| Compound | Symmetry | Case | Theory | Remark | Result | measured |
|---|---|---|---|---|---|---|
| Sr3Ga3Ge2SbO14 | P321 | ε_biax = -1.5% in the (0001) plane | r2SCAN+D3(BJ) | - | volume 13.2 Å³ per atom | - |
| CdHgS2 | I-42d | - | r2SCAN | - | volume 25.7 Å³ per atom | - |
| V3Ru | Immm | - | PBEsol | - | lowest optical phonon at the zone centre (negative if imaginary) 197.9 cm⁻¹ | - |
| Mo3W | Pm-3n | using the Ta3W cell parameters | r2SCAN | - | resistivity at 300 K 26.6 μΩ cm | - |
| FeBiO4 | Cmmm | - | HISS | doubtful | calculated band gap 2.22 eV | - |
| Sc4AsN3 | Pm-3m | - | r2SCAN | doubtful: the cell and its end members may not have kept one structure | energy of mixing from ScN and ScAs in the Fm-3m structure 507.1 meV/atom | - |
| CaCu2SiO4 | I-42m | - | evGW0@r2SCAN | doubtful: differences from other cells or methods may come from unequal k-meshes, smearings or other settings | calculated band gap 2.04 eV | - |
| SiSn | Imm2 | -3% uniaxial strain along [001] | mBJ+SOC | - | calculated smallest direct gap 0.347 eV | - |
| β-SbO2 | C2/c | - | r2SCAN | - | density 6.609 g/cm³; mean distance to the nearest neighbour 1.996 Å; lattice constant a 12.13 Å; lattice constant b 4.864 Å; lattice constant c 5.406 Å; β of the conventional cell 104.2 ° | a = 12.057, b = 4.835, c = 5.384 Å (single crystal, single-crystal X-ray diffraction, on the paper's own axes); SbO2 (cervantite, Pna21): density 6.64 g/cm³ |
| DyRuSi3 | I4mm | - | HSE12s | - | spin polarisation near the Fermi level -3.44 %; largest spin moment on one atom 5.055 μB | - |
| PbZn4SeTe4 | I4/mmm | - | PET-MAD-S 1.6 (machine-learned potential) | - | formation energy -0.31 eV per atom | - |
| Ca4TeSI2 | P2/m | - | PBEsol+D3(BJ) | - | density of states within about 0.4 eV of the Fermi level 0.507 states/eV per atom | - |
| MgGeTe2 | R-3m | - | optB88-vdW | - | bulk modulus 51 GPa | - |
| InGa3P4 | Pm | at 1.5 GPa | GFN1-xTB (tight binding) | without LO-TO splitting | highest zone-center phonon frequency 364 cm⁻¹ | - |
| CaLaNi2Si4 | Amm2 | +3% (100) biaxial strain, out-of-plane dimension fixed | r2SCAN | - | lowest optical phonon at the zone centre (negative if imaginary) 98.38 cm⁻¹ | - |
| ThCdNAs | R-3m | uniaxially strained by -1.5% along [11-20] | r2SCAN+rVV10 | - | calculated band gap 0.65 eV | - |
| Rb2KAu3Sb2 | R-3m | pressurized to 2 GPa | DD-r2SCANH+SOC | - | calculated band gap 1.65 eV | - |
| ScAl2CNO | R-3m | uniaxially strained by -1.5% along [11-20] | r2SCAN | - | lowest optical phonon at the zone centre (negative if imaginary) 114.8 cm⁻¹ | - |
| CaHf2Ir2 | I4/mmm | - | optB88-vdW | - | formation energy -0.86 eV per atom | - |
| Mn2GeSe4 | Cmmm | - | r2SCAN+rVV10 | not the ground state | volume 21.4 Å³ per atom | Mn2GeSe4 (Pnma): volume 23.35 Å³/atom (diffraction) |
| RbNa2SbO4 | I-42m | ε_biax = +1% in the (001) plane | r2SCAN | without LO-TO splitting | highest zone-center phonon frequency 714 cm⁻¹ | - |
| Sr2In2O5 | P4/mmm | - | LDA | doubtful: the gap is so narrow that the bands may be inverted | mean electron effective mass 0.18 electron masses | - |
| AlAu2Cu9 | P-3m1 | - | MS-B86bl | - | formation energy -0.10 eV per atom | - |
| SnSiO4 | C222_1 | - | WC | - | mean electron effective mass 0.55 electron masses | - |